HSE06+D3 predicts that Mg$_7$Ga$_8$SnSe$_{12}$S$_8$ (P3m1) has a theoretical band-gap energy (incl. SOC) of 0.20 eV, a crystallographic density D$_x$ of 4.38 g/cm^3 and an E$_{compound}$ − E$_{competing}$ phases of 38 meV per atom.

HSE06+D3 gives BaIn2SiSe2S4 (Fdd2) a V/N of 29.7 A^3/atom.

r2SCAN gives CoNi$_5$RuPt$_5$ (Pmmm) an enthalpy of formation of -0.08 eV atom⁻¹.

r2SCAN predicts that skutterudite Rh$_2$Ge$_3$Se$_3$ has an enthalpy of formation of -0.55 eV atom⁻¹.

r2SCAN+rVV10 gives the (103) surface of Be4Sb2Te3 (I41/amd) a surface formation energy of 0.71 J/m².

HSE06 gives Li2MgSiTe2Se2 (P1) a theoretical bandgap energy of 2.99 eV.

a search for surface states (r2SCAN) predicts that CaScAl$_3$O$_7$ (P2$_1$/c) (face: (1 0 0), atoms: as cut) has a theoretical total extent of surface states into the band gap of 4.80 eV.

HSE06 gives In$_5$As$_3$P$_2$ (C2) a theoretical lowest direct bandgap of 0.73 eV and a theoretical band-gap energy (incl. SOC) of 0.65 eV. When In5As3P2 (alloy, F-43m) is measured, the band gap is 0.79 eV (film, 77 K, photoluminescence).